DFT results

| crystal | space group | system | measured | theory | remark | result |
|---|---|---|---|---|---|---|
| Ba$_{3}$ZnP$_{2}$S | P4/mmm | (110)-oriented surface, 9.9 Å film | - | HSE06@PBE | - | VBM depth below vacuum 3.80 eV |
| ordered Ga$_{0.4}$Al$_{0.6}$As | - | (100)-oriented film, about 8 Å thick ({110} on the underlying cubic axes) | - | PBE0@PBE | - | computed minimum direct band gap 2.443 eV |
| Sn2SSeTe2 | P3m1 | Bi incorporated on the Te sublattice (site 2 of 2), dopant: Bi, 12.5% | - | DFT-LDA | - | N(E) within ~0.4 eV of E$_{F}$ 0.428 states/eV per atom |
| GaAlNP | P3m1 | (11-20) surface, 3.5 Å film | - | r2SCAN meta-GGA | - | surface energy σ 0.40 J m-2 |
| BeGa$_{2}$O$_{4}$ | P2$_{1}$/m | - | - | DFT (PBE) | - | lattice parameter a 7.838 Å; cell length b 3.041 Å; lattice parameter c 7.846 Å; density ρ 4.332 g/cm3; ⟨d$_{NN}$⟩ 1.749 Å; conventional-cell β 119.4 degrees |
| TaSnS$_{2}$ | P6$_{3}$/mmc | (11$\bar{2}$0)-oriented surface, 8.2 Å film | - | r2SCAN+rVV10 | - | N(E) within ~0.2 eV of E$_{F}$ 0.344 states/eV per atom |
| Ag | - | Sn on a lattice site, 1 in 27 | - | BLYP | doubtful | N(E) within ~0.4 eV of E$_{F}$ 0.258 states/eV per atom |
| GaAl$_{5}$N$_{6}$ | Cm | neutral interstitial Ga, 36-atom cell | - | DFT-LDA | doubtful | total spin magnetic moment of the cell 0.408 Bohr magnetons; largest single-site spin moment (m$_{max}$) 0.077 Bohr magnetons |
| GaAlAsSb | R3m | - | - | SevenNet-0 (machine-learned potential) | - | minimum optical phonon frequency ω$_{min}$ at the Γ point (imaginary modes negative) 60.42 1/cm |
| güggenite (MgCu$_{2}$O$_{3}$) | - | (100)-oriented surface, 6.0 Å film | - | DFT-LDA | - | N(E) within ~0.2 eV of E$_{F}$ 0.760 states/eV per atom |
| BaAg$_{2}$Ga | R$\bar{3}$m | - | - | DFT (PBEsol) | - | average volume per atom 25.7 Å3/atom |
| β-tin-type InSb | I-4m2 | - | InSb (F-43m): volume 33.98 Å³/atom (diffraction) | PW91 | - | average volume per atom 28.9 Å3/atom |
| GaAl$_{2}$P$_{3}$ | P3m1 | (11$\bar{2}$0)-oriented surface, 9.7 Å film | - | r2SCAN meta-GGA | - | VBM depth below vacuum 5.83 eV |
| WO$_{3}$ | P4/nmm | neutral interstitial W, 32-atom cell | - | DFT-LDA | doubtful | total spin magnetic moment of the cell 2.099 Bohr magnetons |
| ZnSnBr6 | R3 | sheet, 2 layers | - | HSE06@PBE | - | computed minimum direct band gap 3.034 eV |
| InTe | Fm$\bar{3}$m | (001)-oriented surface, 6.3 Å film | - | rVV10 | - | WF 4.60 eV |
| Ni$_{3}$S$_{4}$ | I4$_{1}$/amd | Mg incorporated on the Ni sublattice (6-fold site), 1 in 12 | - | revPBE | - | N(E) within ~0.4 eV of E$_{F}$ 0.582 states/eV per atom |
| TaNiB2 | Pnma | (001) surface, 12.2 Å film | - | r2SCAN meta-GGA | - | ⟨d$_{NN}$⟩ 1.988 Å; film thickness (nucleus to nucleus) 10.83 Å; minimum nearest-neighbour distance 1.701 Å |
| Ta$_{3}$C$_{2}$N | R32 | - | - | LAK | - | average volume per atom 11.5 Å3/atom |
| ZrTiGe2O8 | Immm | - | - | DFT (PBE) | doubtful: it includes the strain energy of another functional's geometry | formation energy per atom -2.32 eV atom⁻¹ |
| VNiF | R3m | (11$\bar{2}$0)-oriented surface, 5.2 Å film | - | DFT (PBE) | - | ⟨d$_{NN}$⟩ 2.093 Å; film thickness (nucleus to nucleus) 4.382 Å; minimum nearest-neighbour distance 1.964 Å |
| HfNbS$_{4}$ | P$\bar{3}$m1 | neutral Nb-site vacancy, 24-atom cell, from the pure elements | - | PBE+D3(BJ) | - | formation energy 4.93 eV |
| Cs$_{3}$As$_{2}$I$_{9}$ | P$\bar{3}$m1 | - | - | DFT (PBEsol) | - | computed bandgap 0.97 eV |
| SbVSe$_{4}$ | P$\bar{6}$m2 | Sn incorporated on the vanadium sublattice, under +2% of biaxial strain in the (0001) plane (on the ordered crystal's own axes), 1 in 4 | - | rev-vdW-DF2 | - | lattice parameter a 3.538 Å; lattice parameter c 13.05 Å; average distance from the dopant site to its 6 nearest neighbors 2.751 Å; change in cell volume per atom 0.618 % |